Calculated properties

InBN₂ (P3m1) by GW (G0W0@PBE) => calculated electronic band gap 1.57 eV
Ba₂PbHf₃O₉ (P4/mmm), -1.5% biaxial strain parallel to (110) by DFT-PBE => calculated electronic band gap 3.47 eV
Li₂YBiS₄ (C2/m) by GW (G0W0@PBEsol) => calculated electronic band gap 2.75 eV
ZrWN₂ (P4/mmm), under 1.5 GPa by LAK => calculated electronic band gap 0.00 eV
bcc iron, uniaxial strain ε = -2.4% along [001] by DFT-PBE => calculated electronic band gap 0.00 eV; vs lab value: unstrained Fe (Im-3m): band gap 0 eV (a metal, no gap)
VTiSi₂ (Pmmm) by revPBE => calculated electronic band gap 0.00 eV
K2AgGaCl6 (Fm-3m), -1.5% biaxial strain in the (111) plane, other dimensions held by HSE06@PBE => calculated electronic band gap 2.01 eV
molybdenum ditelluride, 2D form by DFT-HSE06 => calculated electronic band gap 1.67 eV
ordered In₂S₁.₅Se₁.₅ (R32), -1.2% biaxial strain parallel to (101̄0) by DFT-PBEsol => calculated electronic band gap 0.00 eV
ordered Sn₀.₅Ge₀.₅S (P4mm) by HSE06@PBE => calculated electronic band gap 0.58 eV
GaAs (P63/mmc) by DFT-HSE06 => calculated electronic band gap 0.00 eV; vs lab value: GaAs (phase not stated): band gap 1.42 eV (crystalline material)
inverse perovskite lithium barium fluoride, [110], [001] shear strain component = +4.5% by HSE06@PBE => calculated electronic band gap 8.78 eV; vs lab value: unstrained LiBaF3 (Pm-3m): optical gap 10.08 eV (single crystal, VUV absorption edge)
Sr₃SiSe (P3m1), under 4 GPa by PBE+D3(BJ) => calculated electronic band gap 0.47 eV
wurtzite boron arsenide by LAK => calculated electronic band gap 1.70 eV; vs lab value: BAs (zincblende, F-43m): band gap 1.82 eV
2H-copper gallium oxide, -1% biaxial strain parallel to (0001) by GW (G0W0@PBE) => calculated electronic band gap 1.89 eV; vs lab value: unstrained CuGaO2 (delafossite): optical gap 3.6 eV (direct absorption edge)
ordered Ge₀.₂₅Si₀.₇₅O₂ (C2) by DFT-PBE => calculated electronic band gap 4.85 eV
ThAl2 (P6/mmm), +2.4% uniaxial strain along [0001] by r²SCAN+rVV10 => calculated electronic band gap 0.00 eV
PbBr2 (Cmce), +3% biaxial strain in the (001) plane by r²SCAN+rVV10 => calculated electronic band gap 2.76 eV; vs lab value: unstrained PbBr2 (Pnma): band gap 4.1 eV (8 K, two-photon excitation spectroscopy)
Ta₅TiC₆ (C2/m), +2.4% (001) biaxial strain, out-of-plane dimension fixed by DFT-PBE => calculated electronic band gap 0.00 eV
PbCdS₂ (P3m1) by DFT-PBEsol => calculated electronic band gap 1.07 eV
CuAu-ordered In₀.₅Ga₀.₅P by HSE06@PBE => calculated electronic band gap 1.48 eV; vs lab value: In0.5Ga0.5P (alloy, F-43m): band gap 1.9 eV (295 K)
monoclinic InGaO3 (C2/m), -1.5% uniaxial strain along [010], other dimensions held by DFT-PBEsol => calculated electronic band gap 1.75 eV; vs lab value: unstrained InGaO3 (β-Ga2O3 type, C2/m): band gap 3.3 eV (approximate)
Ga₃AlAsP₂Sb (Aem2) by DFT (LDA) => calculated electronic band gap 0.39 eV
zinc tin antimonide (I4̄2d), +2.4% biaxial strain parallel to (001) by HSEsol (remark: doubtful: the step to a band edge, which was taken from another method's bands, may not hold here) => calculated electronic band gap 0.00 eV; vs lab value: unstrained ZnSnSb2 (chalcopyrite, I-42d): band gap 0.4 eV